Calculated properties

compound, space group, method, atomic volume [A^3/atom], expt.
Al8PdSi7O28, P1, r2SCAN meta-GGA, 11, -
CaSc2O4 (calcium scandium oxide), Pnma, HSE06 hybrid DFT, 12, volume = 11.80 Å³/atom (diffraction)
Cr2NiS4, C2/m, r2SCAN meta-GGA, 16, -
CuPt-ordered InGaP2, R3m, HSE06 hybrid DFT, 23, -